Computed values

O3 Pb1 Zr1 in P4mm
functional: GGA-PBEsol
cell parameter a: 4.115 Å
unit cell dimension c: 4.253 Å
ρ: 7.989 g/cm³
mean nearest-neighbour distance: 2.132 Å
minimum Pb–neighbor distance d_min: 2.552 Å
measured: O3 Pb1 Zr1 (Pbam): density 8.3 g/cm³

Al3GaAs4 in P-43m, +4.5% biaxial strain in the (111) plane
functional: GGA-PBE
cell parameter a: 5.880 Å
ρ: 3.688 g/cm³
mean nearest-neighbour distance: 2.490 Å
minimum distance from Ga to its nearest neighbors: 2.503 Å
longest Ga bond length in the first coordination shell: 2.580 Å
ε_zz (z normal to the (111) plane): -1.994 %

Ge3 N8 Si3 in R3̄m, +2.4% uniaxial strain along [0001]
functional: GGA-PBEsol
cell parameter a: 5.618 Å
unit cell dimension c: 14.21 Å
ρ: 5.311 g/cm³
mean nearest-neighbour distance: 1.894 Å
minimum distance from Ge to its nearest neighbors: 1.875 Å
longest Ge bond length in the first coordination shell: 1.977 Å

Ge1 Hf1 N8 Si2 Sn2 in Cm, -1.6% uniaxial strain along [001]
functional: GGA-PBEsol
cell parameter a: 10.29 Å
cell parameter along the b axis: 6.083 Å
unit cell dimension c: 5.908 Å
ρ: 7.117 g/cm³
mean nearest-neighbour distance: 1.897 Å
minimum distance from Hf to its nearest neighbors: 2.076 Å

Cd1 S1 Te5 Zn5 in P3m1
functional: r²SCAN
cell parameter a: 4.283 Å
unit cell dimension c: 21.21 Å
ρ: 5.467 g/cm³
mean nearest-neighbour distance: 2.589 Å

In2 P1 Sb1 in R3m, +1.2% uniaxial strain along [1-100]
functional: GGA-PBE
cell parameter a: 4.485 Å
unit cell dimension c: 21.86 Å
ρ: 5.043 g/cm³
mean nearest-neighbour distance: 2.661 Å
minimum distance from Sb to its nearest neighbors: 2.799 Å
longest Sb bond length in the first coordination shell: 2.866 Å

Al9 Be1 Cr3 in P6₃/mmc
functional: GGA-PBE
cell parameter a: 7.403 Å
unit cell dimension c: 7.926 Å

As1 Li3 O4 in Pmn2₁
functional: GGA-PBEsol
cell parameter a: 6.259 Å
cell parameter along the b axis: 5.377 Å
unit cell dimension c: 4.949 Å
ρ: 3.185 g/cm³
mean nearest-neighbour distance: 1.793 Å
measured: a = 6.276 Å (powder X-ray diffraction, on the paper's own axes), density 3.07 g/cm³ (orthorhombic, 288 K)

Ge1 Sn1 in Cm, -1% biaxial strain in the (001) plane
functional: GGA-PBE
cell parameter a: 6.113 Å
cell parameter along the b axis: 5.560 Å
unit cell dimension c: 11.19 Å
ρ: 6.682 g/cm³
mean nearest-neighbour distance: 2.763 Å
minimum distance from Ge to its nearest neighbors: 2.687 Å

Al1 As6 Ga5 in Cm, +0.8% uniaxial strain along [001]
functional: GGA-PBEsol
cell parameter a: 20.90 Å
cell parameter along the b axis: 4.018 Å
unit cell dimension c: 7.018 Å
ρ: 4.940 g/cm³
mean nearest-neighbour distance: 2.463 Å
minimum distance from As to its nearest neighbors: 2.460 Å

Cu1 Fe1 In1 Mo1 in P4mm
functional: GGA-PBEsol
cell parameter a: 3.087 Å
unit cell dimension c: 6.112 Å
ρ: 9.413 g/cm³
mean nearest-neighbour distance: 2.539 Å

Cl4 In1 Li1 in R3̄m, at 4 GPa
functional: GGA-PBEsol
cell parameter a: 4.824 Å
unit cell dimension c: 18.02 Å
ρ: 3.616 g/cm³
mean nearest-neighbour distance: 2.400 Å
minimum distance from Cl to its nearest neighbors: 2.347 Å
longest Cl bond length in the first coordination shell: 2.453 Å

Ga1 In1 Se1 Te1, free-standing 2D crystal
functional: GGA-PBEsol
cell parameter a: 4.026 Å
mean nearest-neighbour distance: 2.629 Å
distance between the outermost atomic planes: 5.159 Å

ScCdInO4 in R3m, +2.4% biaxial strain in the (0001) plane
functional: GGA-PBEsol
cell parameter a: 3.538 Å
unit cell dimension c: 27.29 Å
ρ: 5.661 g/cm³
mean nearest-neighbour distance: 2.125 Å
minimum distance from In to its nearest neighbors: 2.256 Å
longest In bond length in the first coordination shell: 2.268 Å

Mo2 W1 in P3̄m1, +1.2% biaxial strain in the (0001) plane
functional: r²SCAN
cell parameter a: 4.525 Å
unit cell dimension c: 2.710 Å
ρ: 12.98 g/cm³
mean nearest-neighbour distance: 2.710 Å
minimum distance from Mo to its nearest neighbors: 2.710 Å
longest Mo bond length in the first coordination shell: 2.766 Å

Bi1 K1 Li6 O6 in R3̄m, +0.5% uniaxial strain along [1-100]
functional: GGA-PBE
cell parameter a: 8.546 Å
unit cell dimension c: 7.373 Å
ρ: 4.136 g/cm³
mean nearest-neighbour distance: 2.059 Å
minimum distance from O to its nearest neighbors: 1.966 Å
longest O bond length in the first coordination shell: 2.166 Å
measured: unstrained Bi1 K1 Li6 O6 (R-3m): a = 8.416, c = 7.294 Å (293 K, diffraction)